Simulation summary

Task: estimate the r²SCAN result for a neutral xenon interstitial (Xe_{i}) in tetragonal Sc2AgSi2 (scandium silver silicide) (P4/mbm) (30-site supercell).
Answer: largest host-atom relaxation distance 0.901 angstrom

Q: What does r²SCAN give for the (010) face of monoclinic CuIrS2 (copper iridium sulfide) (P2_1/m) (12.5 Å thick film)?
A: The valence band maximum below the vacuum level is 5.33 eV.

Task: estimate the vdW-DF result for the (101) surface of TaCo4Al5 (P4/mmm) (8.3 Å film) (remark: doubtful: it includes the strain energy of another functional's geometry).
Answer: E_surf 2.45 J/m²

Task: estimate the HSE result for monoclinic Y-Mg-Ga compound Y3Mg2Ga (C2/m).
Answer: computed VBM–CBM gap 0.00 eV

Q: What does GGA-PBEsol give for substitutional indium on the silicon site (In_{Si}) in cubic VCrIrSi (vanadium chromium iridium silicide) (F-43m) (25% In doping)?
A: The D(E) averaged from about 0.4 eV below to about 0.4 eV above EF is 0.682 states/eV per atom.

Q: What does SOGGA give for Sb substituting for As (site 2 of 3) in Ga5Al2PAs6 (I-4m2) (1 in 12)?
A: The computed widest band gap in the vicinity of the Fermi level is 0.694 eV and the computed E_gap (HOMO-LUMO) is 0.694 eV.

Q: What does LDA give for Bi substituting for Te in LiCu3TiTe4 (P-43m) (1 in 16)?
A: The computed widest band gap in the vicinity of the Fermi level is 0.762 eV and the computed E_gap (HOMO-LUMO) is 0.000 eV.
When undoped LiCu3TiTe4 (P-43m) is measured, the band gap is 1.34 eV (powder, diffuse reflectance).

Task: estimate the vdW-DF3-opt2 result for substitutional hafnium on the tantalum site (Hf_{Ta}) (3-fold site) in hexagonal Ta3InB2 (tantalum indium boride) (P6_3/mmc) (sublattice concentration 1/18).
Answer: D(E) averaged from about 0.4 eV below to about 0.4 eV above EF 0.299 states/eV per atom

Task: estimate the r²SCAN+D3(BJ)-ATM result for the (100) face of tetragonal ordered Cd0.4Zn0.6Se (I-4m2) (6.1 Å thick film).
Answer: electron affinity χ 3.83 eV

Q: What does HSE give for cubic Ag-Cu-Sn compound AgCuSn (F-43m)?
A: The D(E) averaged from about 0.4 eV below to about 0.4 eV above EF is 0.318 states/eV per atom.

Q: What does HSE give for substitutional silver on the rhodium site (Ag_{Rh}) in rhombohedral La-Rh-Au compound La2Rh3Au (R-3m) (sublattice concentration 1/12)?
A: The D(E) averaged from about 0.4 eV below to about 0.4 eV above EF is 0.527 states/eV per atom.

Q: What does HSE06+D3 give for a 2D sheet of trigonal AgInP2Se6 (P-31c) (4-layer-thick film)?
A: The electron affinity χ is 4.43 eV.

Task: estimate the LDA result for the (10-10) face of trigonal Fe-Co-Ni compound Fe6Co5Ni (P-3m1) (10.3 Å thick film).
Answer: computed VBM–CBM gap 0.00 eV

Q: What does GGA-PBEsol give for a neutral yttrium vacancy defect (Vac_{Y}) in trigonal Y-Ru-Al-Sn compound Y3RuAl3Sn2 (P31m) (relative to the pure elements, supercell of 27 atoms)?
A: The defect formation energy is 3.55 eV.

Task: estimate the GGA-PBEsol result for a neutral iridium vacancy defect (Vac_{Ir}) in orthorhombic MoIrSi (molybdenum iridium silicide) (Pnma) (relative to the pure elements, supercell of 24 atoms).
Answer: defect formation energy 2.26 eV

Q: What does rMS-RPBEl give for laurionite-type HPbOI?
A: The computed smallest direct gap is 3.197 eV.